Computed values

Q: What does TASK give for CaMg2S3 (space group C2/m)?
A: The computed band gap is 4.4 eV.

Q: What does GGA-PBEsol give for hexagonal Au5Ba (space group P6/mmm, No. 191)?
A: The volume is 21 Å³/atom.
In the lab, Au5Ba (P6/mmm) shows a volume of 21.23 Å³/atom (diffraction).

Q: What does GGA-PBEsol give for rhombohedral Cd4S5Zn (space group R3m, No. 160) (+2.4% (0001) biaxial strain)?
A: The computed smallest direct gap is 1.010 eV.

Q: What does vdW-DF3-opt1 give for tetragonal AgCu3Pt2 (space group P4/mmm, No. 123)?
A: The density of states within about 0.2 eV of the Fermi level is 0.498 states/eV per atom.

Q: What does rVV10 give for 1T-platinum(IV) sulfide (+3% (10-10) biaxial strain) (remark: doubtful: the gap is so narrow that the bands may be inverted)?
A: The mean electron effective mass is 0.28 m_e.

Q: What does HSE give for CdSn2S3 (space group Cmcm)?
A: The computed band gap is 0.0 eV.

Q: What does r²SCAN+D3(BJ) give for tetragonal Ga2Se2Te (space group I41md, No. 109) (+0.75% (001) biaxial strain) (remark: doubtful)?
A: The hole mass (harmonic mean over directions) is 0.524 m_e.

Task: estimate the LDA result for hexagonal CoPd3 (space group P63/mmc, No. 194).
Answer: net magnetic moment 0.8 μB/atom
In the lab, CoPd3 (phase not stated) shows a saturation moment per atom of 0.85 μB (extrapolated to 0 K and infinite field, magnetic induction).

Q: What does GGA-PBEsol give for orthorhombic BiCaCoLa2 (space group Imma, No. 74) (-0.5% (001) biaxial strain)?
A: The volume is 28 Å³/atom.

Task: estimate the PBE0-1/3 result for monoclinic AlScSe2Te2Zn (space group C2, No. 5).
Answer: computed band gap 2.8 eV

Task: estimate the r²SCAN result for tetragonal AlCo4GeTi2 (space group P4/mmm, No. 123).
Answer: net magnetic moment 0.4 μB/atom

Task: estimate the SevenNet-0 (machine-learned potential) result for tetragonal CoCuPt2 (space group P4/mmm, No. 123) (remark: without LO-TO splitting).
Answer: highest zone-center phonon frequency 191 cm-1